Calculations on ZrGeO4 (I41/a) with revPBE yield a heat of formation of -2.33 eV/atom.

With PBE+U, we obtain for 1T-vanadium diselenide (remark: without LO-TO splitting) a maximum zone-center phonon frequency (no LO-TO splitting) of 283 1/cm.

Calculations on hexagonal B2Nd3Ni13 (P6/mmm) with r²SCAN+rVV10 (remark: in its own antiferromagnetic order; 4f moments left out) yield a magnetization M of 0.00 μB/atom. Experimentally, B2Nd3Ni13 (phase not stated) has a saturation moment per atom of 0.381 μB (4.2 K, at 9 T).

With SCAN, we obtain for chalcopyrite CuInS2 (I-42d) a longitudinal velocity of sound of 4.84 km s⁻¹, a transverse acoustic velocity of 2.43 km s⁻¹ and a Debye characteristic temperature of 290 K. Experimentally, it has a Debye temperature of 264 K (bulk).

With revPBE, we obtain for triclinic AlHLiO5P (P-1) a total (electronic + ionic) dielectric constant of 7.8.

With rVV10, we obtain for B2 nitinol a lattice parameter a of 3.019 angstrom. In experiments on it, a = 3.015 Å.

With rev-vdW-DF2, we obtain for Ti2CS (P63/mmc) a lattice parameter a of 3.188 angstrom and a cell parameter along the c axis of 11.214 angstrom. Experimentally, it has a = 3.209, c = 11.21 Å (Ti4C2S2 type, 298 K).

Calculations on zircon-type erbium orthovanadate with optB86b-vdW yield an effective isotropic shear modulus μ of 53.9 GPa, an isotropic Young's modulus of 144 GPa, a ν (polycrystalline) of 0.334, a single-crystal elastic constant C11 of 265 GPa, a single-crystal elastic constant C12 of 54.0 GPa and a single-crystal elastic constant C13 of 88.7 GPa. Measurements on it find a C11 of 256.6 GPa (Brillouin scattering), a C12 of 53 GPa (Brillouin scattering) and a C13 of 79 GPa (Brillouin scattering).